{"formula": "Al₃NiPd", "sg": "P3m1, no. 156", "xc": "PET-OMat-S (machine-learned potential)", "volume [Å3/atom]": 15.0}
{"formula": "Sc₄CN₃", "sg": "Pm3̄m, no. 221", "xc": "PBEsol", "volume [Å3/atom]": 11.5}
{"formula": "Mo₂S₃Se", "sg": "Pm, no. 6", "xc": "r²SCAN+D3(BJ)", "volume [Å3/atom]": 18.5}
{"formula": "CdMnS2", "sg": "R3m", "xc": "PET-OMat-S (machine-learned potential)", "remark": "not the ground state", "volume [Å3/atom]": 24.1}
{"formula": "HfWO4", "sg": "Pc", "xc": "PBEsol", "volume [Å3/atom]": 10.8}
{"formula": "defect chalcopyrite Ga₂CdTe₄", "experimental value": "volume = 31.32 Å³/atom (diffraction)", "xc": "MS2", "volume [Å3/atom]": 32.0}
{"formula": "SnPb5Cd2Se2Te6", "sg": "Fmmm", "xc": "PBEsol", "volume [Å3/atom]": 30.1}
{"formula": "Mg₄SiGe", "sg": "P4/mmm, no. 123", "xc": "LDA", "volume [Å3/atom]": 21.0}
{"formula": "GaInSb₂", "sg": "P3m1, no. 156", "xc": "PBE", "volume [Å3/atom]": 33.2}
{"formula": "Al₂Ga₃Sb₅", "sg": "Cm, no. 8", "xc": "PET-OMAD-S (machine-learned potential)", "volume [Å3/atom]": 28.8}
{"formula": "Cu₈O₂SeS", "sg": "F4̄3m, no. 216", "xc": "SevenNet-l3i5 (machine-learned potential)", "volume [Å3/atom]": 16.8}
{"formula": "Ag", "sg": "Fm-3m", "experimental value": "volume = 17.06 Å³/atom (diffraction)", "xc": "SCC-DFTB (tight binding)", "volume [Å3/atom]": 19.3}
{"formula": "Al₄YN₅", "sg": "Immm, no. 71", "xc": "PBEsol", "volume [Å3/atom]": 9.7}
{"formula": "BiCl₃", "sg": "Pm3̄m, no. 221", "experimental value": "BiCl3 (Pna21): volume = 27.58 Å³/atom (diffraction)", "xc": "r²SCAN", "volume [Å3/atom]": 39.2}
{"formula": "AlYGa₄Sc₂N₈", "sg": "I4̄m2, no. 119", "xc": "PBEsol", "volume [Å3/atom]": 12.7}
{"formula": "Cu₃Co", "sg": "Pm3̄m, no. 221", "xc": "SevenNet-0 (machine-learned potential)", "volume [Å3/atom]": 11.8}
{"formula": "Be₂TeSe", "sg": "Cm, no. 8", "xc": "PBE", "volume [Å3/atom]": 20.0}
{"formula": "tetragonal TiBaO₃", "sg": "P4mm, no. 99", "experimental value": "volume = 12.86 Å³/atom (diffraction)", "xc": "rigid-ion Morse (force field)", "remark": "doubtful", "volume [Å3/atom]": 12.8}
{"formula": "Si₂GeN₄", "sg": "P2₁/m, no. 11", "xc": "MACE-MPA-0 (machine-learned potential)", "volume [Å3/atom]": 11.2}
{"formula": "SnSi₇", "sg": "R3, no. 146", "xc": "GFN1-xTB (tight binding)", "volume [Å3/atom]": 20.5}
{"formula": "chalcopyrite InAgSe₂", "experimental value": "volume = 27.00 Å³/atom (diffraction)", "xc": "PBEsol", "volume [Å3/atom]": 27.2}
{"formula": "Cs2Ge2ICl2Br3", "sg": "P1", "xc": "LDA", "volume [Å3/atom]": 31.4}
{"formula": "LaCo2Ge", "sg": "R-3m", "xc": "r²SCAN", "volume [Å3/atom]": 17.8}
{"formula": "ZrHfC₂", "sg": "P4/mmm, no. 123", "xc": "PBEsol", "volume [Å3/atom]": 12.5}